DFT results

Compound & Space group & System & Method & Remark & Calculated E_gap [eV] & experimental value \\
\hline
Sr2CaNAs & Imma & - & HSEsol & - & 1.0 & - \\
monoclinic Co3NiAl2 & Cm & - & optB88-vdW & - & 0.0 & - \\
tetragonal Co4Au & I4/m & ferromagnetic order & HISS & - & 0.0 & - \\
tetragonal Ti3Fe2Pt & P4/mmm & - & DFT-r2SCAN & - & 0.0 & - \\
monoclinic ferrocene (C10H10Fe) & - & at a pressure of 2 GPa & GW (G0W0@HSE06) & - & 5.3 & - \\
orthorhombic LiCuZnHfS4 & P222 & under uniaxial strain of +2% in the [010] direction, other dimensions fixed & DFT-PBEsol & - & 1.3 & - \\
monoclinic IrSnTe4 & P2/m & - & LDA (VWN) & - & 0.0 & - \\
cubic LaZn3O4 & Pm-3n & - & HSE12s & - & 0.0 & - \\
tetragonal Nb2VPt & P42/mmc & spin-restricted & HSEsol & - & 0.0 & - \\
rhombohedral zinc telluride (ZnTe) & R3m & - & DFT-HSE06 & - & 2.2 & ZnTe (F-43m): band gap = 2.39 eV (2 K) \\
PbSnO3 & C2/m & +0.75% biaxial strain in the (001) plane & revPBE0 & doubtful: the k-points may have missed a band edge, or a crossing of bands & 3.8 & unstrained PbSnO3 (Fd-3m): band gap = 2.8 eV (powder, UV-vis diffuse reflectance) \\
tetragonal Co4Cu3 & I4/mmm & under uniaxial strain of -3% in the [100] direction, other dimensions fixed & DFT-HSE06 & - & 0.0 & - \\